Simulation summary

Calculations on WC-type niobium nitride ((11-20) plane strained biaxially by +2%) with PBE yield a cell volume per atom of 11.4 Å³/atom. When unstrained NbN (P-6m2) is measured, the volume is 10.44 Å³/atom (diffraction).

Calculations on GaAl2P2Sb [P3m1] (+1% [0001] uniaxial strain) with LDA yield a cell volume per atom of 22.6 Å³/atom.